{"compound": "Hg3ZnSe2Te2", "space_group": "Pm", "method": "HSE03", "remark": "doubtful: the step to a band edge, which was taken from another method's bands, may not hold here", "calculated electronic band gap [eV]": 0.0}
{"compound": "tetragonal rutile SnO2", "system": "(100) face, 7.2 Å slab", "method": "PBE+D3(BJ)", "calculated minimum direct energy gap [eV]": 1.683, "lab value": "bulk SnO2 (P42/mnm): band gap 3.59 eV"}
{"compound": "Cd4Te3S", "space_group": "P-43m", "method": "Stillinger-Weber (force field)", "highest zone-center phonon frequency of the computed cell [cm⁻¹]": 330.5, "formation energy referenced to the F-43m phases of CdS and CdTe [meV/atom]": 23.63}
{"compound": "Zn4SnGeSi2N8", "space_group": "P1", "method": "PBEsol", "average volume per atom [A^3/atom]": 11}